Computed values

compound  space group  case  method  remark  result  lab value
rhombohedral Y₂IrPd₃  No. 166  at a pressure of 4 GPa  HSE06  -  N(E) within ~0.2 eV of EF 0.600 states/eV per atom  -
tetragonal Nb₃MnFe₂  No. 123  -  r²SCAN  -  magnetization M 0.37 μB per atom  -
orthorhombic Ti₃Ni₄Ge₄  No. 71  (001) biaxial strain, ε = +0.5%  PBEsol  -  N(E) within ~0.4 eV of EF 0.604 states/eV per atom; energy relative to the unstrained structure 0.416 meV per atom; average in-plane stress (tensile positive) 1.640 GPa  -
trigonal LaLiCdAs₂  No. 156  (0001) biaxial strain, ε = -1.5%  LDA  -  hole effective mass mh* harmonically averaged over directions 0.228 mₑ  -
orthorhombic FeIr₂Co  No. 59  under biaxial strain of +2% in the (001) plane, other dimensions fixed  r²SCAN  -  N(E) within ~0.2 eV of EF 1.128 states/eV per atom; spin polarization near the Fermi level 10.93 %; largest local magnetic moment (spin contribution) 3.005 μ_B  -
Na3TaSe3Te  Cmc21  -  LDA  doubtful: it includes the strain energy of another functional's geometry  formation energy per atom -0.88 eV atom⁻¹  -
cubic UAl₂  No. 227  -  BEEF-vdW  doubtful  lowest zone-center optical phonon frequency (negative if imaginary) 52.19 cm⁻¹  -
tetragonal ZnF₂  No. 139  in the FeF₂ lattice  HSE06  -  calculated band gap 5.58 eV  unstrained ZnF2 (P42/mnm): band gap = 7.0 eV
PtNiAl2  Pm-3m  -  vdW-DF2  doubtful: it includes the strain energy of another functional's geometry  ΔE relative to the Fm3̄m configuration 10.17 meV per atom  -
monoclinic YScNb₃C₄  No. 8  under biaxial strain of +2.4% in the (001) plane, other dimensions fixed  HISS  -  N(E) within ~0.2 eV of EF 0.259 states/eV per atom  -
B2 FeCo  Pm-3m  -  r2SCAN+rVV10  -  magnetization M 2.40 μB per atom  saturation moment per atom = 2.42 μB (ordered alloy)
MnCo4Te6  R-3  -2% biaxial strain in the (0001) plane  PBEsol  not the ground state  lattice strain perpendicular to the (0001) planes 2.474 %  -
FePt6Cu  P4/mmm  -  HSE06  doubtful  formation energy per atom -0.32 eV atom⁻¹  -
triclinic Zn₃CdSi₄As₆Sb₂  No. 1  -  r²SCAN  -  effective mass of electrons 0.11 mₑ  -
orthorhombic MgInCl₅  No. 71  -  r²SCAN  -  calculated band gap 2.56 eV  -
monoclinic TaNb₃As₂N₂  No. 8  -  LDA  -  calculated band gap 0.00 eV  -
SnSiP2  I-42d  on the lattice of ZnSiP2  PBEsol  -  N(E) within ~0.2 eV of EF 0.577 states/eV per atom  -
monoclinic Be₂Ge₂PSbAs₂  No. 6  P1 configuration, 50% heteroatomic pairs  r²SCAN  -  volumetric mass density 4.714 g cm⁻³; avg. NN distance rNN 2.293 Å; a-axis lattice constant 6.692 Å; unit cell dimension b 7.758 Å; lattice parameter c 6.692 Å; cell angle beta (conventional cell) 109.1 degrees  -
monoclinic Mg₂CrTaN₄  No. 10  -0.75% strain applied along the [100] axis  SevenNet-0 (machine-learned potential)  -  energy relative to the unstrained structure 0.455 meV per atom; uniaxial stress (+ tensile, − compressive) -1.846 GPa  -
monoclinic C₂H₆Cd  No. 14  -  HSE06+D3(BJ)  -  calculated Eg^dir 5.027 eV  -
cubic ZrFeCo₄  No. 216  -  r²SCAN  -  N(E) within ~0.2 eV of EF 0.746 states/eV per atom; spin polarization near the Fermi level -44.80 %; largest local magnetic moment (spin contribution) 3.107 μ_B; atomic orbital magnetic moment (most magnetic element) 0.075 μ_B  -
trigonal YCu₂As₂  No. 164  -  MACE-MPA-0 (machine-learned potential)  -  G_Hill 28.53 GPa; Young's modulus (Voigt–Reuss–Hill average) 77.48 GPa; elastic stiffness c11 153.9 GPa; elastic stiffness c12 54.80 GPa; elastic stiffness c13 60.59 GPa; elastic stiffness c33 158.5 GPa  -
U2W  I4/mmm  -  PBEsol  -  N(E) within ~0.2 eV of EF 2.238 states/eV per atom; mean Fermi speed 2.280 10⁵ m/s  -
WS₂  -  two-dimensional structure  HSE06  -  electron affinity (EA) 4.01 eV  -
monoclinic ordered BaSi₀.₂₅Ge₀.₇₅  No. 8  +1.6% strain applied along the [010] axis  MACE-MPA-0 (machine-learned potential)  -  cell volume per atom 33.5 Å³/atom  -
bromoform (CHBr₃)  No. 173  at a pressure of 8 GPa  r2SCAN+D3(BJ)  doubtful  hole effective mass mh* harmonically averaged over directions 0.785 mₑ  -
delafossite AgAlO₂  No. 166  -  MN12-SX  -  calculated band gap 2.97 eV  optical gap = 3.6 eV (powder, diffuse reflectance)
orthorhombic N  No. 71  at a pressure of 1.5 GPa  HSE06+D3  -  longest center-to-vertex distance in the N coordination polyhedron 1.102 Å; volumetric strain -18.27 %  -
orthorhombic Cu₂HgSnS₂Se₂  No. 42  -  HSE06  -  calculated band gap 0.59 eV  -
monoclinic Pd₈Si₂Bi  No. 12  -  PBEsol  -  formation energy per atom -0.54 eV atom⁻¹  -
rhombohedral Mo₂Cr₃Fe  No. 166  -  MACE-MPA-0 (machine-learned potential)  -  G_Hill 77.92 GPa; Young's modulus (Voigt–Reuss–Hill average) 203.0 GPa; elastic stiffness c11 284.5 GPa; elastic stiffness c12 119.1 GPa; elastic stiffness c13 114.4 GPa; elastic stiffness c33 278.4 GPa  -
rhombohedral Cd₂ScBiO₆  No. 146  -  SevenNet-0 (machine-learned potential)  without LO-TO splitting  highest Γ-point phonon frequency 626 cm⁻¹  -